Calculated properties

- Fe₃KSiO₇ in P3, #143: r2SCAN calculated VBM–CBM gap 1.17 eV
- TaCs₃S₄ in Pnma, #62: an optimally tuned hybrid with spin-orbit coupling calculated VBM–CBM gap 4.91 eV
- Sn₄Ni₅CoTi₄ in I-42m, #121: PBEsol calculated VBM–CBM gap 0.00 eV
- cesium auride oxide in Pm-3m, #221: HSE06 calculated VBM–CBM gap 0.81 eV
- GaGeSe in R-3m, #166: HSE06 calculated VBM–CBM gap 1.02 eV
- Al₂Fe₃Ge₃ in P-1, #2: LDA calculated VBM–CBM gap 0.00 eV
- AgFeO(SO4) in C2/c: r2SCAN calculated VBM–CBM gap 1.01 eV
- FeSiN2 in Cc: r2SCAN calculated VBM–CBM gap 1.09 eV
- Mg3NF3 in Pm-3m: HSE06 calculated VBM–CBM gap 5.33 eV
- TlCdK in Pnma, #62: r2SCAN calculated VBM–CBM gap 0.00 eV
- YCoSn in P-62m: r²SCAN+rVV10 calculated VBM–CBM gap 0.00 eV
- Bi₂TbO₄Br in P4/mmm, #123: HSE06 (remark: 4f levels left out) calculated VBM–CBM gap 2.20 eV
- MnTeO2F4 in P-1: r²SCAN+U calculated VBM–CBM gap 1.89 eV
- PtTeSe in P2₁, #4: HSE06 calculated VBM–CBM gap 1.62 eV
- orthorhombic calcium chloride in Pnnm, #58: r2SCAN calculated VBM–CBM gap 6.02 eV; vs experimental value: band gap 10.5 eV (single crystal, XPS and quantum yield)
- ordered Na₀.₅Li₀.₅BeAs in P4/nmm, #129: r²SCAN+rVV10 calculated VBM–CBM gap 1.57 eV
- Heusler Pd₂MgSb: r2SCAN calculated VBM–CBM gap 0.00 eV
- CsBaTa2S6 in Cm: PBEsol calculated VBM–CBM gap 0.00 eV
- Ni₈Mn₃Sb₅ in Pm-3m, #221: r2SCAN calculated VBM–CBM gap 0.00 eV
- PdNi₃Hg₂S₆ in P-3m1, #164: r²SCAN+rVV10 calculated VBM–CBM gap 0.00 eV
- CeLa₂O₅ in C2/c, #15: HSE06 calculated VBM–CBM gap 4.16 eV
- mercurous tungstate in C2/c, #15: r²SCAN+D4 calculated VBM–CBM gap 2.12 eV
- Sc2Pt4InAl in P4/mmm: PBE calculated VBM–CBM gap 0.00 eV
- NaVO2 in R-3m: r²SCAN+rVV10 calculated VBM–CBM gap 0.48 eV
- BeUSi in P6₃/mmc, #194: r2SCAN calculated VBM–CBM gap 0.00 eV
- Cr₂AuLiO₄ in Cm, #8: r²SCAN+U calculated VBM–CBM gap 1.79 eV
- Fe₂BaS₃ in Cmcm, #63: HSE06 calculated VBM–CBM gap 2.12 eV; vs experimental value: band gap 0.16 eV (Arrhenius fit of resistivity)
- sodium peroxide in Pnma, #62: HSE06 calculated VBM–CBM gap 4.16 eV
- PtCu₃Te₂I₃ in P-3m1, #164: HSE06 with spin-orbit coupling calculated VBM–CBM gap 0.24 eV
- ZnIr₃Ca₃Ge₄ in R3m, #160, nonmagnetic calculation: r2SCAN calculated VBM–CBM gap 0.00 eV
- cesium strontium chloride in P2₁3, #198: r2SCAN calculated VBM–CBM gap 5.49 eV
- LaRb₃F₆ in P4₂/mcm, #132: r2SCAN calculated VBM–CBM gap 5.81 eV